Computed values

| crystal | symmetry | system | method | remark | formation energy [eV per atom] | experiment |
|---|---|---|---|---|---|---|
| Heusler Ni2MnSn | - | - | RPBE | doubtful: it includes the strain energy of another functional's geometry | -0.14 | formation enthalpy = -118.8 kJ/mol (298 K, direct reaction calorimetry) |
| HfNbS4 | P2/m, monoclinic | 2D sheet, 1 layer | DFT-PBE | doubtful: it includes the strain energy of another functional's geometry | -1.27 | - |